1. NbRu2Al (space group P4/mmm): DFT (LDA) formation energy -0.57 eV atom⁻¹
2. tin disulfide, two-dimensional (2D) nanosheet: SCAN formation energy -0.44 eV atom⁻¹
3. LuO2 (space group P4/nmm): SevenNet-l3i5 (machine-learned potential) formation energy -2.76 eV atom⁻¹
4. Cu2CdSiO4 (space group P-3m1, trigonal): MACE-MPA-0 (machine-learned potential) (remark: doubtful: it includes the strain energy of another functional's geometry) formation energy -0.98 eV atom⁻¹
5. Hf4AlN3 (space group P63/mmc, hexagonal): rSCAN (remark: doubtful: it includes the strain energy of another functional's geometry) formation energy -1.64 eV atom⁻¹
6. Ti2Ag (space group I4/mmm, tetragonal): optB88-vdW formation energy -0.07 eV atom⁻¹; vs observed: formation enthalpy -6.901 kJ/mol (powder, direct synthesis calorimetry)
7. Pd3AgAuIn (space group P3m1, trigonal): DFT (LDA) formation energy -0.31 eV atom⁻¹
8. TiWO5 (space group I4mm, tetragonal): DFT-r2SCAN (remark: doubtful: it includes the strain energy of another functional's geometry) formation energy -2.57 eV atom⁻¹
9. HfZrTaO6 (space group P3m1, trigonal): MACE-MPA-0 (machine-learned potential) formation energy -3.25 eV atom⁻¹
10. Pd2Ni2GeSi3 (space group Pm): MACE-MPA-0 (machine-learned potential) formation energy -0.48 eV atom⁻¹
11. zinc-blende SiGe (space group F-43m): DFT-PBE formation energy 0.03 eV atom⁻¹
12. BePbCTe (space group I212121, orthorhombic): DFT-r2SCAN formation energy 0.54 eV atom⁻¹